Simulation summary

HISS gives the (11-20) surface of rhombohedral CoPt2Ni [R-3m] (4.0 Å thick film) a calculated bandgap of 0.00 eV.
HISS gives the (100) surface of tetragonal TaRhNiZn [I-4m2] (3.9 Å thick film) a calculated bandgap of 0.00 eV.
DFT (r2SCAN) gives the (100) surface of tetragonal Sc2ZrAl5 [I4/mmm] (10.2 Å thick film) a calculated bandgap of 0.00 eV.
DFT (PBEsol) gives MnRh6Al5 [Cmmm] a calculated bandgap of 0.00 eV.
HSEsol gives tetragonal Fe2PdNi [I4/mmm] a calculated bandgap of 0.00 eV.
Experimentally, bulk MgCl2 (R-3m) has a band gap of 9.2 eV. evGW0@PBEsol gives a two-dimensional (2D) nanosheet of chloromagnesite (MgCl2) (2L) (remark: doubtful) a calculated bandgap of 9.23 eV.
r2SCAN+SOC gives the (101) surface of Hf4InSn [P4/mcc] (8.6 Å film) a calculated bandgap of 0.00 eV.
DFT (PBEsol) predicts that the (110) surface of orthorhombic LiHTe [Pmc21] (3.7 Å thick film) has a calculated bandgap of 3.18 eV.
DFT (r2SCAN) gives orthorhombic Sc8C4S2TeSe [Imm2] a calculated bandgap of 0.00 eV.
MS2 gives orthorhombic BaMgAuGa2 [Imm2] a calculated bandgap of 0.00 eV.
When bulk Rb2TeBr6 (Fm-3m) is measured, the optical gap is 2.07 eV (powder, UV-visible absorption edge). hybrid DFT (HSE06) predicts that the (101) surface of tetragonal Rb2TeBr6 [I4/m] (18.6 Å thick film) has a calculated bandgap of 2.90 eV.
r2SCAN+rVV10 predicts that the (11-20) surface of PbAl2ZrO6 [P-3m1] (3.4 Å film) has a calculated bandgap of 2.88 eV.
SCAN+rVV10 gives trigonal RaCoO6At [P312] a calculated bandgap of 1.18 eV.
hybrid DFT (HSE06) predicts that hexagonal Hf6AlAs2 [P-62m] has a calculated bandgap of 0.00 eV.
mBEEF gives monoclinic Ni3AgCu2Al8 [Pm] a calculated bandgap of 0.00 eV.
DFT (r2SCAN) predicts that a (110)-oriented film of Cs2NaTiCl6 (t ≈ 11 Å, outermost Cl atoms replaced with F) has a calculated bandgap of 0.31 eV.
hybrid DFT (HSE06) predicts that the (010) surface of orthorhombic NiSbO2 [C2221] (8.4 Å thick film) has a calculated bandgap of 0.00 eV.
optPBE-vdW gives the (001) surface of orthorhombic Pd4Au [Immm] (6.9 Å thick film) a calculated bandgap of 0.00 eV.
DFT (r2SCAN) predicts that tetragonal Pt12SiGe3 [P-42m] has a calculated bandgap of 0.00 eV.
hybrid DFT (HSE06) predicts that the (111) surface of Mg6Bi2N [Fm-3m] (20.8 Å film) has a calculated bandgap of 0.00 eV.
hybrid DFT (HSE06) predicts that rhombohedral NaScSn2O6 [R3] has a calculated bandgap of 3.98 eV.
DFT (PBEsol) gives the (001) surface of FeCu8 [I4/mmm] (5.3 Å film) (remark: not the ground state) a calculated bandgap of 0.00 eV.
hybrid DFT (HSE06) gives a (001)-oriented film of Ag8Zn2Ga (thickness: approx. 12 Å, indexing: ordered cell, substitution: Au for outermost Ag) a calculated bandgap of 0.00 eV.
MS0 gives the (11-20) surface of rhombohedral SrCaNiZn [R3m] (8.3 Å thick film) a calculated bandgap of 0.00 eV.